Simulation summary

crystal & space group & system & functional & result & experiment \\
\hline
Rh1 V1 & Pmma & at the lattice parameters of TaRh & r²SCAN & mean nearest-neighbour distance 2.741 Å; ⟨d$_{NN}$⟩ (V site, 12-fold coordination) 2.810 Å & - \\
Bi2O2Se & I4/mmm & +1.5% shear strain between [001] and [100] & HSE & CBM effective mass 0.19 m_0 & unstrained Bi2O2Se (I4/mmm): electron mass = 0.13 m_e (in the basal plane, Shubnikov-de Haas oscillations) \\
MgIn2Se2Te2 & C2 & -3.6% biaxial strain in the (001) plane, other dimensions held & r²SCAN & directional harmonic mean hole mass ⟨1/m$_h$*⟩⁻¹ 0.270 m_0; total energy per atom referenced to zero strain 21.73 meV/atom; average in-plane normal stress (+ tensile, − compressive) -3.230 GPa & - \\
Ti5CoSi2 & P-4m2 & - & GGA-PBEsol & C$_{33}$ 329.8 GPa; C$_{44}$ 39.40 GPa; Poisson's ratio from the Hill-averaged bulk and shear moduli 0.333; speed of sound (longitudinal, polycrystalline) 6.621 km/s; transverse elastic wave velocity in the polycrystal 3.310 km/s; Θ$_D$ (elastic) 458.9 K & - \\